Simulation summary

Pt5Ta [P4/mmm] by DFT-r2SCAN => atomic volume 15.7 Å3/atom
Cu2GeMgTe4 [Amm2] by DFT-PBEsol => atomic volume 28.0 Å3/atom
NaNbS3 [Amm2] by PET-OMAD-S (machine-learned potential) => atomic volume 22.2 Å3/atom
Cd3Be5S4Se4 [P3m1] by DFT-r2SCAN => atomic volume 19.7 Å3/atom
In5GaN5As [Cm], -2% biaxial strain in the (001) plane by PET-MAD-S 1.6 (machine-learned potential) => atomic volume 16.1 Å3/atom
Al2Ti2O7 [Fd-3m] by DFT-r2SCAN => atomic volume 9.8 Å3/atom
Ca2B2SiO7 [P-421m], -1% uniaxial strain along [100] by PET-OMAD-S (machine-learned potential) => atomic volume 10.0 Å3/atom [measured: unstrained Ca2B2SiO7 (P-421m): volume = 10.19 Å³/atom (diffraction)]
HgLiNaTe2 [I-4m2] by DFT (LDA) => atomic volume 26.9 Å3/atom
ClH3LiN [P21] by rev-vdW-DF2 => atomic volume 11.7 Å3/atom
NZr3 [P6322] by r²SCAN+rVV10 => atomic volume 18.2 Å3/atom
Li2SnTe3 [Imm2] by PET-OMAD-S+D3(BJ) (machine-learned potential) => atomic volume 29.7 Å3/atom
Mg2Ti5 [C2/m], +0.75% uniaxial strain parallel to [010] by EAM (force field) => atomic volume 19.1 Å3/atom
magnesium boron nitride [P4/mmm] by DFT-HSE06 => atomic volume 10.6 Å3/atom [measured: Mg3BN3 (P63/mmc): volume = 12.46 Å³/atom (diffraction)]
In5BAlP7 [R3m] by DFT-r2SCAN => atomic volume 23.0 Å3/atom
cubic perovskite BaFeO3 by DFT-r2SCAN => atomic volume 12.2 Å3/atom [measured: BaFeO3 (R3m): volume = 13.08 Å³/atom (293 K, diffraction)]
Cs2Pt4S5Se [Cm] by DFT-HSE06 => atomic volume 26.6 Å3/atom
Al3B3N3P2Sb [P31m], +0.75% (0001) biaxial strain by DFT-PBEsol => atomic volume 12.5 Å3/atom
Ni4V3 [I4/mmm] by MACE-MPA-0 (machine-learned potential) => atomic volume 12.0 Å3/atom
BaMo2O11Se2 [Cmc21], +2.25% (010) biaxial strain by PET-MAD-S 1.6 (machine-learned potential) => atomic volume 15.7 Å3/atom
Hf2N3Zr2 [R3m], +1.6% uniaxial strain parallel to [0001] by DFT-r2SCAN => atomic volume 13.6 Å3/atom
Hg2Pb3S3Te2 [I-4m2] by DFT-r2SCAN => atomic volume 35.8 Å3/atom
AlAsInSb [P3m1] by DFT-r2SCAN => atomic volume 28.9 Å3/atom
BiSbSc2Ti2 [I4mm] by DFT-r2SCAN => atomic volume 21.5 Å3/atom
AgAuNiSn2 [P3m1] by OFR2 => atomic volume 19.0 Å3/atom
Al2As2GaP [Imm2] by DFT (LDA) => atomic volume 21.6 Å3/atom
C4H7BrINTe2 [Cc], +2% uniaxial strain parallel to [001] by DFT-PBEsol => atomic volume 16.1 Å3/atom
AgCu2Ir3 [P3m1], +1% (10-10) biaxial strain by DFT-r2SCAN => atomic volume 14.2 Å3/atom
SiC2N4 [Pn-3m], +1.2% biaxial strain in the (111) plane by DFT-HSE06 => atomic volume 20.8 Å3/atom
Bi4Cs3RbSn4 [Cm], -3% uniaxial strain parallel to [001] by DFT-r2SCAN => atomic volume 42.8 Å3/atom
Co2MnNi4Pt [P4/mmm] by DFT-PBEsol => atomic volume 11.2 Å3/atom
GeMn8 [I4/mmm], -1.6% (001) biaxial strain by DFT-PBEsol => atomic volume 10.6 Å3/atom
CdHg5S3Se3 [P3m1] by PET-OMat-S (machine-learned potential) => atomic volume 28.8 Å3/atom